Computed values

Calculations on orthorhombic MgRuO₄ in Pnc2 ((001) plane strained biaxially by -0.8%) with r2SCAN meta-GGA yield a cell volume per atom of 11 Å³ per atom.

With GGA-PBEsol, we obtain for monoclinic SrInSn₄ in C2/m a cell volume per atom of 28 Å³ per atom.

Calculations on ScMnNiPt in F-43m with rMS-RPBEl yield a cell volume per atom of 15 Å³ per atom.

Calculations on rhombohedral Ir₄Ni in R3̄m ((0001) plane strained biaxially by -2%) with GGA-PBEsol yield a cell volume per atom of 13 Å³ per atom.

With HSE06 hybrid DFT, we obtain for alpha-tungsten monocarbide (+0.8% strain applied along the [0001] axis) a cell volume per atom of 10 Å³ per atom. In the lab, unstrained WC (P-6m2) shows a volume of 10.38 Å³/atom (diffraction).

With GGA-PBEsol, we obtain for rhombohedral ordered HgSe₀.₄Te₀.₆ in R3m (+1.5% strain applied along the [11̄00] axis) a cell volume per atom of 32 Å³ per atom.

With HISS, we obtain for trigonal Fe₂CoIr₆ in P3̄1m a cell volume per atom of 14 Å³ per atom.

With GGA-PBEsol, we obtain for orthorhombic Y₃GaInN₅ in Imm2 a cell volume per atom of 13 Å³ per atom.

With r2SCAN+D3(BJ)-ATM, we obtain for rhombohedral ScAsO₃ in R3m a cell volume per atom of 14 Å³ per atom.

Calculations on orthorhombic CaLaSi₂ in Amm2 with SCAN yield a cell volume per atom of 25 Å³ per atom.

Calculations on fluorite-type nickel disilicide ((110) plane strained biaxially by +0.75%) with HSE06 hybrid DFT yield a cell volume per atom of 13 Å³ per atom. As measured, unstrained NiSi2 (Fm-3m) has a volume of 13.17 Å³/atom (diffraction).

With r2SCAN+rVV10, we obtain for trigonal GeBi₄STe₆ in P3̄m1 a cell volume per atom of 32 Å³ per atom.

Calculations on trigonal CsPdO₆Br in P312 with r2SCAN+D3(BJ)-ATM yield a cell volume per atom of 16 Å³ per atom.

Calculations on KHg2GaSe4 in I-4 with r2SCAN meta-GGA yield a cell volume per atom of 31 Å³ per atom.

With PET-OMAD-S (machine-learned potential), we obtain for B2 VRu in Pm-3m (-1% biaxial strain in the (111) plane) a cell volume per atom of 13 Å³ per atom. Measurements on unstrained VRu (Pm-3m) find a volume of 13.50 Å³/atom (diffraction).

With GGA-PBEsol, we obtain for Ta2AuZn in Cmm2 a cell volume per atom of 16 Å³ per atom.